Calculated properties

AlLaO6W (11-20) surface [P312], 5.1 Å film by HISS+SOC → electron affinity χ 3.81 eV
Cd2ZnS2Te [Cm], (010) surface, 6.2 Å film by hybrid DFT (HSE06) → electron affinity χ 3.51 eV
half-Heusler CoSnTa (110) surface, 4.2 Å film by DFT (r2SCAN) → ⟨dNN⟩ 2.403 Å, geometric slab thickness excluding atomic radii 2.701 Å, shortest nearest-neighbor distance 2.273 Å
BaZn2Al5 [Immm], (100) surface, 4.2 Å film by GAM → WF 3.73 eV
PdIn [P213] by DFT-PBEsol → cell volume per atom 17.5 Å³ per atom
Al2Hf3Zr [P-3m1] by PET-OMAD-S (machine-learned potential) → E_form -0.31 eV per atom
GeO8SiSnZr [P1] by DFT-PBEsol → D_calc 2.987 g/cm3, ⟨dNN⟩ 1.731 Å, a 5.596 Å, unit cell dimension b 5.601 Å, cell parameter along the c axis 7.782 Å, Sn–neighbour distance averaged over the 4 closest atoms 1.947 Å
Cs2Se2SnTe2Zn [C2] by WC (remark: doubtful: it includes the strain energy of another functional's geometry) → E_form -0.70 eV per atom
Pd4Sn [Fdd2], neutral Pd vacancy (13-fold site), 30-atom cell by DFT (r2SCAN) → density of states within about 0.4 eV of the Fermi energy 0.555 states/eV per atom
Al4NiPt2 (10-10) surface [R-3m], 4.8 Å film by DFT (r2SCAN) → ⟨dNN⟩ 2.444 Å, geometric slab thickness excluding atomic radii 3.580 Å, shortest nearest-neighbor distance 2.392 Å
MgO3Zn2 [I4/mmm], substitutional Hg on the Zn site, 1 in 10 by M08-SO → computed width of the largest electronic gap close to EF 5.582 eV, computed HOMO-LUMO energy gap ΔEHL 5.582 eV; vs experimental value: MgO3Zn2 (alloy, P63mc): band gap = 3.99 eV (film, optical transmission)
N3Ti2Zr [C2/m] by MACE-MPA-0 (machine-learned potential) → cell volume per atom 10.6 Å³ per atom
AuLaYZn [P4mm], neutral Au self-interstitial, 32-atom cell by DFT (r2SCAN) → density of states within about 0.4 eV of the Fermi energy 0.746 states/eV per atom
FeIr5 [Cm], (010) surface, 8.1 Å film by HSE12s → net magnetic moment μ 0.78 μ_B/atom
CoTaTe2 [P21/c], substitutional Se on the Te site (5-fold site), 1 in 16 by DFT (LDA) (remark: doubtful: it includes the strain energy of another functional's geometry) → substitution energy E_sub -0.48 eV
HgSe2Te3Zn4 (11-20) surface [R3m], 8.5 Å film by HISS → ionisation energy 6.05 eV